First-principles data

r2SCAN meta-GGA gives Ba3YIr2O9 [P-3m1] a NN Ir–O separation of 1.96 Å, a NN Y–O separation of 2.20 Å and a NN Ba–O separation of 2.88 Å.

r2SCAN meta-GGA gives Cu2AuAlS4 [I-42m] a λ_dip (reflectance) of 580 nm and a reflectance R(λ_dip) of 2 %.

r2SCAN meta-GGA gives MgFeGe [Pnma] a per-atom electron population of the occupied Fe(3d) states of 6.8, a Fe 3d-band center vs. E_F (occupied states) of -2.85 eV, a per-atom electron population of the occupied Ge(4s) states of 1.6, a Ge 4s-band center vs. E_F (occupied states) of -9.16 eV, a per-atom electron population of the occupied Ge(4p) states of 3.9 and a Ge 4p-band center vs. E_F (occupied states) of -3.24 eV.

r2SCAN meta-GGA gives BaPd(NO2)4·H2O [P21/c] a ΔH_f of -0.81 eV per atom.

r2SCAN meta-GGA gives ordered TiMnFeGe0.5Si0.5 [P-4m2] an unscreened Drude plasma energy of 2.91 eV, a smallest principal value of unscreened ħω_p of 2.72 eV, a lowest plasmon excitation energy of 18.83 eV, a solar absorptance at zero transmittance of 48 %, a VLT (10 nm film) of 21 % and a spectral width of the hyperbolic regime of 0.00 eV.

r2SCAN meta-GGA predicts that LaPd4Cu [Cmmm] has a per-atom electron population of the occupied Cu(3d) states of 9.7 and a Cu 3d-band center vs. E_F (occupied states) of -2.36 eV.

r2SCAN meta-GGA gives Ba2Au15Sn2 [R-3m] a 5d-projected local density of states at the Fermi level per eV per barium atom of 0.44, a 5d-projected local density of states at the Fermi level per eV per gold atom of 0.088, a 5s-projected local density of states at the Fermi level per eV per tin atom of 0.035 and a 5p-projected local density of states at the Fermi level per eV per tin atom of 0.52.

r2SCAN+rVV10 predicts that C20H14Br4N6O6 [P-1] has a NN C–Br separation of 1.88 Å.

HSE06 hybrid DFT predicts that SnS2O6F2 [P21/c] has a computed energy gap of 5.62 eV.

r2SCAN+rVV10 predicts that GdSiI [P-3m1] has a ΔH_f of -1.16 eV per atom.

r2SCAN+rVV10 predicts that Sn3Te2S2 [C2/m] has a ΔH_f of -0.33 eV per atom.

r2SCAN meta-GGA gives Rb3PO3S [R3c] a valence-band hole effective mass within the ab plane of 15 mₑ and a c-axis hole effective mass of 40 mₑ.

r2SCAN+rVV10 gives C24H30Ho2O18P6 [P-1] an effective mass of electrons of 3.20 mₑ.

r2SCAN+rVV10 gives CeCu3Cl8 [C2/m] a ΔH_f of -1.35 eV per atom.

r2SCAN+rVV10 predicts that C16H16Cl2N4O6 [P-1] has a NN H–O separation of 0.98 Å, a NN H–N separation of 1.05 Å, a NN C–H separation of 1.08 Å, a NN C–O separation of 1.22 Å, a NN C–N separation of 1.33 Å and a NN H–Cl separation of 1.99 Å.

r2SCAN meta-GGA gives Hf9InSn2 [P4/mmm] an unscreened Drude plasma energy of 3.03 eV, a smallest principal value of unscreened ħω_p of 2.65 eV, a lowest plasmon excitation energy of 16.85 eV, a −Re(ε)/Im(ε) at a wavelength of 633 nm of 0.45, a solar absorptance at zero transmittance of 39 % and a VLT (10 nm film) of 28 %.

r2SCAN meta-GGA predicts that NaBiCd2F8 [I4/mmm] has an abs(C_Q) for Bi of 20.9 MHz, a highest NQR transition frequency for Bi of 3.48 MHz, an EFG tensor eigenvalue V_zz for Cd of 0.37 ×10²¹ V/m², a (V_xx − V_yy)/V_zz at the Cd site of 0.00, an EFG tensor eigenvalue V_zz for F of -3.79 ×10²¹ V/m² and a (V_xx − V_yy)/V_zz at the F site of 0.34.

r2SCAN meta-GGA gives Ce2RhN3 [Immm] a mean Bader effective charge Q_B of Ce of 1.93 e, a mean Bader effective charge Q_B of Rh of 0.47 e and a mean Bader effective charge Q_B of N of -1.44 e.

r2SCAN meta-GGA predicts that Re3Ge7 [Cmcm] has an intensity reflection coefficient at 450 nm of 50 %, an intensity reflection coefficient at 550 nm of 47 %, an intensity reflection coefficient at 633 nm of 48 % and an intensity reflection coefficient at 650 nm of 48 %.

r2SCAN meta-GGA gives Y6Ir2In [Immm] a per-atom electron population of the occupied In(5p) states of 2.6 and an In 5p-band center vs. E_F (occupied states) of -1.67 eV.

r2SCAN meta-GGA predicts that Cu3Ag [C2/m] has an average atomic basin volume of copper from Bader analysis of 12.0 Å^3 and an average atomic basin volume of silver from Bader analysis of 15.8 Å^3.

r2SCAN meta-GGA predicts that Ti [R-3m] has a plasma frequency of 3.95 eV, an RMS Fermi velocity of 3.18 ×10⁵ m/s, a figure of merit ρ_0λ of 10.5 ×10⁻¹⁶ Ω m², a minimum plasma frequency of 3.52 eV, a maximum Drude plasma frequency of 4.15 eV and a ρλ product along the best axis of 9.79 ×10⁻¹⁶ Ω m². In experiments on Ti (P63/mmc), the plasma energy is 2.52 eV (Drude fit by eye to infrared optical constants).

r2SCAN shifted to the HSE06 gap gives NiNp3O10 [P-1] a n(0) of 2.27, a clamped-ion dielectric permittivity ε(∞) of 5.16, a refractive index at 589 nm of 2.40, a Δn (long-wavelength limit) of 0.239, a birefringence Δn at 589 nm of 0.312 and a ν_d of 12.

r2SCAN meta-GGA gives IrZn2Ge [P63/mmc] a total DOS at the Fermi energy calculated with SOC of 0.18 per eV per atom.